Calculated properties

[DFT (PBE)] rutile-type RhO2: density of states within about 0.2 eV of the Fermi level = 0.620 states/eV per atom
[HSEsol] AgTlI2 (I4/mcm): computed band gap = 1.83 eV
[DFT (PBEsol)] BaLa2HfO6 (001) surface (P21/c, No. 14), 13.1 Å thick layer: ionization energy = 3.93 eV
[DFT (PBEsol)] ordered Sn0.25Si0.75C (P-43m, No. 215): mean electron effective mass = 0.60 m_e
[RPBE] delta-HfN (remark: doubtful: it includes the strain energy of another functional's geometry): formation energy = -1.70 eV/atom; vs measured: formation enthalpy = -88.2 kcal/mol (B1, 298 K)
[r2SCAN meta-GGA] Hf2Zr2C3N (R-3m, No. 166), substitutional Bi impurity at the Hf site (BiHf), substitution level 1/8: lattice constant a = 3.316 Å, lattice constant c = 32.43 Å, mean distance from the doped site to its 6 nearest neighbours = 2.461 Å, change in volume per atom = 2.453 %
[DFT (PBE)] Ti2GeO6 (C2): density = 2.677 g/cm³, mean distance to the nearest neighbour = 1.784 Å, lattice constant a = 9.508 Å, lattice constant b = 5.660 Å, lattice constant c = 6.096 Å, β of the conventional cell = 91.46 °
[r2SCAN meta-GGA] HfVN2 (001) surface (Pmmn, No. 59), 5.1 Å thick layer: surface energy = 2.54 J/m2
[r2SCAN meta-GGA] rock salt MgTe (110) surface, 4.2 Å thick layer: surface energy = 0.35 J/m2
[DFT-LDA] Au3Cu3In2Sn (P3m1, No. 156) (remark: doubtful: it relaxed to a cell whose proportions differ from the given one's by over 8%): density of states within about 0.4 eV of the Fermi level = 0.311 states/eV per atom
[DFT (PBE)] BaSeO3 (P21/m, No. 11): computed band gap = 3.78 eV
[PBE+rVV10L] TiO2 (010) surface (Pnma, No. 62), 9.4 Å thick layer: computed smallest direct gap = 2.999 eV; vs measured: bulk TiO2 (anatase, I41/amd): smallest direct gap = 3.5 eV
[DFT (PBE)] In6Sb2AsP3 (P31m, No. 157): density = 5.055 g/cm³, mean distance to the nearest neighbour = 2.645 Å, lattice constant a = 7.597 Å, lattice constant c = 7.231 Å, mean distance from As to its 4 nearest neighbours = 2.651 Å, mean distance from Sb to its 4 nearest neighbours = 2.815 Å
[PBE+D4] BiSb3Te6 (Cm, No. 8), sheet, 1L: computed band gap = 0.76 eV; vs measured: bulk BiSb3Te6 (alloy, R-3m): band gap = 0.17 eV (FTIR absorption edge)
[DFT (PBEsol)] Sc4AlGaN6 (Cmmm, No. 65) (remark: doubtful: the gap is so narrow that the bands may be inverted): mean electron effective mass = 0.21 m_e
[PBE+D3(BJ)] AgCuIn4 (100) surface (I422, No. 97), 13.7 Å thick layer: computed band gap = 0.00 eV
[vdW-DF-C09] Ti2CGe MAX phase (P63/mmc, No. 194), substitutional Mo impurity at the Ti site (MoTi), substitution level 1/16 (remark: doubtful: it includes the strain energy of another functional's geometry): substitution energy = 1.25 eV
[HSE06 hybrid DFT] SnSiGe2 (P3m1), neutral Ge-on-Sn antisite (next to 1 Ge and 3 Si), 32-atom cell (remark: doubtful: the step to a band edge, which was taken from another method's bands, may not hold here): computed gap between filled and empty levels = 0.000 eV
[DFT (PBEsol)] CrFeAs (P4/nmm) (remark: doubtful): formation energy = -0.14 eV/atom
[DFT (PBEsol)] Ni3Fe (I4/mmm): net magnetic moment = 1.12 μB/atom; vs measured: Ni3Fe (Pm-3m): saturation moment per atom = 1.183 μB (magnetic induction)
[DFT (PBEsol)] PtF4 (Fdd2), (100) surface, 7.0 Å film: work function = 8.02 eV
[DFT (PBE)] willemite-II Si3N4 (I-43d, No. 220), neutral Si vacancy (VSi), supercell size: 28 atoms, chemical potential limit: Si-rich: formation energy = 10.13 eV
[DFT (PBE)] HfWN2 (11-20) surface (P-6m2, No. 187), 5.9 Å thick layer: mean distance to the nearest neighbour = 2.099 Å, distance between the film's outermost nuclei = 4.542 Å, shortest distance between two atoms = 2.014 Å
[DFT (PBEsol)] Heusler MnCo2Si (Fm-3m), (110) surface, 5.9 Å film: work function = 4.83 eV
[DFT (PBE)] bcc Fe (Im-3m), (111) surface, 9.8 Å film: density of states within about 0.2 eV of the Fermi level = 1.161 states/eV per atom, spin polarisation near the Fermi level = 8.84 %, largest spin moment on one atom = 2.803 μB
[r2SCAN meta-GGA] WSiC2 (R3m), Ga substituting for Si, 25% Ga: density of states within about 0.4 eV of the Fermi level = 0.297 states/eV per atom
[DFT (PBE)] TaMo, (010) film, about 9 Å thick ({110} on the underlying cubic axes): lattice constant a = 3.237 Å, lattice constant b = 4.481 Å, mean distance to the nearest neighbour = 2.737 Å, height between the outermost atoms = 6.985 Å
[DFT (PBE)] cubic perovskite SrFeO3 (Pm-3m): net magnetic moment = 0.71 μB/atom; vs measured: saturation moment per atom = 0.7 μB (in a saturating field, 4 K, pulsed-field magnetization along [111])
[DFT (PBEsol)] hcp Co (10-10) surface (P63/mmc, No. 194), 10.6 Å thick layer: work function = 4.85 eV; vs measured: Co (P63/mmc): work function = 5 eV (UPS)
[DFT (PBEsol)] Ba2Sr2Mg2P3Cl3 (Cm, No. 8) (remark: doubtful: the cell and its end members may not have kept one structure): energy of mixing from Ba4Mg2P3Cl3 and Sr4Mg2P3Cl3 in the C2/m structure = 2.154 meV/atom
[HSE06@PBE] InGaAl2O6 (Cm), neutral O vacancy (next to 1 Al and 2 Ga), 30-atom cell: computed widest gap near the Fermi level = 3.963 eV, computed gap between filled and empty levels = 3.963 eV
[DFT (PBE)] GaAl3N3P (11-20) surface (P3m1, No. 156), 4.9 Å thick layer: mean distance to the nearest neighbour = 1.914 Å, distance between the film's outermost nuclei = 4.479 Å, shortest distance between two atoms = 1.802 Å